| Crystal | Space group | System | Method | Result | experiment |
|---|---|---|---|---|---|
| tetragonal CsAuCl3 perovskite | I4/mmm | - | HSE06 | length of lattice vector a 7.660 Å; cell parameter along the c axis 11.214 Å | a = 7.495, c = 10.88 Å (tetragonal distorted perovskite, powder X-ray diffraction) |
| orthorhombic CsPbBr3 | Pnma | - | MS2 | polycrystalline shear modulus G 7.26 GPa; isotropic Young's modulus 19.3 GPa; Poisson coefficient ν in the isotropic approximation 0.332; C11 29.5 GPa; C12 11.7 GPa; C13 17.9 GPa | Young's modulus 15.8 GPa |
| hübnerite (manganese(II) tungstate) | - | - | r2SCAN+U, Reuss's bound at 300 K | bulk modulus B0 132 GPa | bulk modulus 131 GPa (single crystal, high-pressure single-crystal diffraction of Macavei and Schulz) |
| orthorhombic palladium diselenide | #61 | on the r2SCAN structure | DD-RSH-CAM with spin-orbit coupling | calculated band-gap energy 1.10 eV | band gap 0.5 eV (layered pentagonal, optical transmission and reflection) |
| monoclinic Ba6BiB3S12 | #14 | - | AM05 | volume 25.2 Å3/atom | volume 25.68 Å³/atom (293 K, diffraction) |
| jeppeite (potassium hexatitanate) | - | - | RPBE | volume 13.4 Å3/atom | volume 12.73 Å³/atom (diffraction) |
| Ba2Cu3O4Cl2 | I4/mmm | - | rVV10 | speed of sound for longitudinal waves 4.24 km s⁻¹; transverse sound velocity 2.18 km s⁻¹; θD 251 K | - |
| cubic LaB6 (lanthanum hexaboride) | #221 | - | r2SCAN+D3 | C33 503 GPa; C44 101 GPa; C66 101 GPa | C44 84 GPa (single crystal, 200 K, ultrasonic) |
| tetragonal Cd12Ge17B8O58 | #81 | on the r2SCAN structure | HSE06 | calculated band-gap energy 3.79 eV | Cd12Ge17B8O58 (phase not stated): band gap 4.27 eV (powder) |
| Bi2WO6 | Pca21 | - | vdW-DF-cx | E_f -1.80 eV/atom | formation enthalpy -1441 kJ/mol (oxide-melt solution calorimetry) |
| marcasite-type FeSe2 | Pnnm | - | HSE06 | calculated minimum direct energy gap 2.51 eV | - |
| chalcopyrite CuGaTe2 | I-42d | - | r2SCAN+rVV10 | bulk modulus B0 58 GPa | bulk modulus 44 GPa (chalcopyrite) |
| orthorhombic diruthenium trisilicide | - | - | revTPSS | volume 13.6 Å3/atom | volume 13.45 Å³/atom (diffraction) |
| tetragonal La3Si2 | #127 | - | HSE06 | E_f -0.71 eV/atom | - |
| orthorhombic CsYCdSe3 | #63 | - | PBE | E_f -1.39 eV/atom | - |
| orthorhombic zinc monoantimonide | #61 | - | HSEsol | calculated band-gap energy 0.56 eV | band gap 0.56 eV (298 K, from conductivity slope or optical absorption edge, not stated which) |